DFT results

trigonal SrMg$_2$N$_2$ (space group P-3m1, trigonal), (0001)-plane biaxial strain: -2.4% | PBE0 | theoretical minimum vertical band gap 3.532 eV
cubic Pb$_2$BiTaO$_6$ (space group Fm-3m, cubic) | DFT-LDA | theoretical minimum vertical band gap 1.084 eV
tetragonal YOCl, strained +3.38% in shear between [001] and [100] | HSE | theoretical minimum vertical band gap 6.540 eV
monoclinic Sn$_4$Se$_5$S$_3$ (space group Cm, monoclinic), -1% uniaxial deformation along [100] | PBE+D3 | theoretical minimum vertical band gap 0.433 eV
rhodochrosite (manganese(II) carbonate), uniaxial strain ∥ [11-20]: +1% | r²SCAN | theoretical minimum vertical band gap 3.326 eV
cubic CuReO$_4$ (space group Fd-3m, cubic) | PBEsol+U | theoretical minimum vertical band gap 2.471 eV
Ca2AsF (space group R-3m), at 10 GPa | HSE | theoretical minimum vertical band gap 3.398 eV
In4N3Cl3 (space group Cm), -0.5% biaxial strain in the (001) plane | GGA-PBE (remark: doubtful: the gap is so narrow that the bands may be crossed or inverted) | theoretical minimum vertical band gap 0.333 eV
rhombohedral Bi$_3$SbS$_6$ (space group R-3m, rhombohedral) | PBE0@PBE | theoretical minimum vertical band gap 1.380 eV
In2ClI (space group Amm2), +3.6% biaxial strain in the (001) plane | GW (G0W0 from PBE) | theoretical minimum vertical band gap 2.205 eV
alpha-Si$_3$N$_4$ (space group P31c, trigonal), (0001)-plane biaxial strain: -1% | GFN1-xTB (tight binding) | theoretical minimum vertical band gap 4.966 eV; vs observed: unstrained Si3N4 (P31c): optical gap = 5.6 eV (powder, diffuse reflectance edge)
zincblende SiGe | r²SCAN | theoretical minimum vertical band gap 2.131 eV
TaNbO5 (space group C2/m) | BLYP | theoretical minimum vertical band gap 1.902 eV
orthorhombic LiAuS (space group Fddd, orthorhombic) | HSE06@PBE | theoretical minimum vertical band gap 2.128 eV
zinc-blende AlP (space group F-43m), +1% biaxial strain in the (110) plane, other dimensions held | HSE | theoretical minimum vertical band gap 3.981 eV; vs observed: unstrained AlP (F-43m): smallest direct gap = 3.6 eV (298 K)
CdPbSTe (space group P3m1) | LDA (VWN) | theoretical minimum vertical band gap 0.964 eV
2H-InCuO$_2$ (space group P6$_3$/mmc, hexagonal), at 3 GPa | HSE | theoretical minimum vertical band gap 2.593 eV
hexagonal MoSeTe (space group P-6m2, hexagonal), strained +5.4% in shear between [11-20] and [1-100] | GW (G0W0 from PBE) | theoretical minimum vertical band gap 0.900 eV
monoclinic As$_4$Sb$_2$STe$_8$ (space group C2/m, monoclinic) | r²SCAN+rVV10 | theoretical minimum vertical band gap 0.430 eV
AlInN2 (space group C2/m) | AM05 | theoretical minimum vertical band gap 1.858 eV; vs observed: Al0.5In0.5N (alloy, wurtzite, P63mc): optical gap = 2.56 eV (film, sputtered on sapphire, degenerate n-type 10^20-10^21 cm-3, Burstein-Moss shifted)
tetragonal KScZr$_2$O$_6$ (space group I-42m, tetragonal) | r²SCAN | theoretical minimum vertical band gap 3.717 eV
elpasolite Cs$_2$NaInCl$_6$, (001)-plane biaxial strain: -1.6% | HSE06@PBE | theoretical minimum vertical band gap 4.588 eV; vs observed: unstrained Cs2NaInCl6 (Fm-3m): optical gap = 4.9 eV (powder, UV-vis absorption)
orthorhombic CaMgAsI (space group Pmm2, orthorhombic) | PBE0 | theoretical minimum vertical band gap 2.836 eV
rhombohedral Zn$_2$SSe (space group R3m, rhombohedral) | TPSS | theoretical minimum vertical band gap 1.728 eV
cubic Na$_3$OI (space group Pm-3m, cubic) | r²SCAN | theoretical minimum vertical band gap 2.551 eV
monoclinic ScCu$_2$GaO$_4$ (space group C2/m, monoclinic) | GGA-PBEsol | theoretical minimum vertical band gap 1.391 eV
alpha-LiFeO2-type LiInO$_2$, (001)-plane biaxial strain: +2.4% | AM05 | theoretical minimum vertical band gap 2.154 eV
trigonal Sn$_3$N$_4$ (space group P31c, trigonal) | r²SCAN | theoretical minimum vertical band gap 0.742 eV; vs observed: Sn3N4 (γ, spinel, Fd-3m): band gap = 1.55 eV
tetragonal Rb$_3$BrI$_2$ (space group P4/mmm, tetragonal) | HSE06@PBE | theoretical minimum vertical band gap 4.609 eV
In3AlP4 (space group Pmm2), on the lattice of In3AlAs4 | PBE0@PBE | theoretical minimum vertical band gap 1.843 eV; vs observed: In3AlP4 (alloy, P63mc): band gap = 2.05 eV (nanostructure, 300 K, cathodoluminescence)
TiSiC2 (space group P3m1), +1% biaxial strain in the (0001) plane | HSE | theoretical minimum vertical band gap 2.260 eV
LuPO4 (space group P6222) | GGA-PBE | theoretical minimum vertical band gap 5.438 eV; vs observed: LuPO4 (I41/amd): optical gap = 8.6 eV (host exciton creation energy)